Compound & Symmetry & System & Theory & Remark & Result & measured \\
\hline
Ni8Ge2B3 & Pmmn & - & r2SCAN+rVV10 & - & magnetization M 0.0 Bohr magnetons per atom & - \\
Zr3Bi2Sb & Cmcm, no. 63 & - & r2SCAN+rVV10 & - & volume 24 Å^3/atom & - \\
KV(HPO4)(PO4) & Pc, no. 7 & - & r2SCAN+U & - & volume 13 Å^3/atom & - \\
In5Te & P-1, no. 2 & (10-2) surface plane & r2SCAN+rVV10 & - & surface energy 0.4 J m⁻² & - \\
iron indium sulfide & P-3m1, no. 164 & - & HSE06 & - & computed band gap 1.6 eV & FeIn2S4 (alloy, Fd-3m): band gap = 1.38 eV (300 K, optical transmission) \\
Co5Si2B & I4/mcm, no. 140 & (112) surface plane & r²SCAN & - & electron work function 4.7 eV & - \\
Cu3Au7 & C2/m, no. 12 & - & r²SCAN & - & incompressibility 156 GPa & - \\
ThOSe & P4/nmm & - & r²SCAN & - & shear modulus μ 64 GPa; modulus of elasticity 163 GPa & - \\
Sc6IrO12 & R-3, no. 148 & - & r²SCAN & - & volume 11 Å^3/atom & - \\
MgB7 & Imma & - & HSE06 & - & computed direct band gap 2.48 eV & - \\
Be2Sn2As3P & C2 & - & Boltzmann equation in r2SCAN & - & Wigner coherence term as a fraction of the total lattice thermal conductivity at 300 K (r2SCAN, Boltzmann transport) 0.12 %; highest-to-lowest directional ratio of lattice thermal conductivity κ_l at 300 K obtained by solving the BTE with r2SCAN force constants 1.10; worst-direction phonon thermal conductivity k_ph at 300 K (Boltzmann transport, r2SCAN) 23.95 W/m-K; r2SCAN average phonon linewidth-to-frequency ratio at 300 K 0.4 %; average κ_L at 300 K (BTE, r2SCAN) 25.52 W/m-K & - \\
Pt7Sb & Fm-3m & - & r²SCAN & - & volume 16 Å^3/atom & - \\
BiScO4 & P21212, no. 18 & - & G0W0 from r2SCAN (with r2SCAN's spin-orbit coupling added) & - & computed smallest direct gap from G0W0 with spin-orbit coupling 2.49 eV; computed E_g,dir − E_g (G0W0+SOC) 0.00 eV & - \\
GaAlP2 & P-4m2 & - & TASK & - & computed direct–fundamental bandgap difference (TASK) 0.23 eV & - \\
Na2Ga2GeS6 & Fdd2, no. 43 & - & HSE06 & - & computed direct band gap 3.85 eV & band gap = 3.1 eV \\
Y4In2O & I4/mmm & - & r²SCAN & - & magnetization M 0.0 Bohr magnetons per atom & - \\
TiVP & Pnma & (112) surface & r²SCAN & - & electron work function 4.0 eV & - \\
BiMoAsO6 & C2, no. 5 & - & HSE06 & - & computed direct band gap 3.34 eV; D_calc 5.52 g/cm³; ΔE vs. competing phases 24 meV atom⁻¹ & - \\
Al2GeO4 & Ama2, no. 40 & - & r²SCAN & - & incompressibility 61 GPa & - \\
ZnAuGaS3 & Cm, no. 8 & - & HSE06 & - & smallest vertical energy difference, up to 5 eV, between the electron band and the next band near the conduction band edge in HSE06 1.79 eV & - \\
diniobium carbide & Pnma, no. 62 & (101) surface plane & r²SCAN & - & electron work function 3.6 eV & - \\
WMo2O6 & P42/mnm, no. 136 & - & PBEsol+U, on the structure from r2SCAN+U, of the electrons alone, at long wavelengths & - & linear birefringence 0.058; refractive index (RI) 2.601 & - \\
ZrMo2N & P4/nmm & - & r²SCAN & - & rms Fermi velocity 4.31 10⁵ m/s; plasma frequency along the a axis 4.70 eV; ħω_p,b 4.70 eV; unscreened plasma frequency along c 2.74 eV & - \\
SrLa2O4 & Fd-3m, no. 227 & (311) surface plane & r²SCAN & perhaps lowered by a distortion & surface energy 0.9 J m⁻² & - \\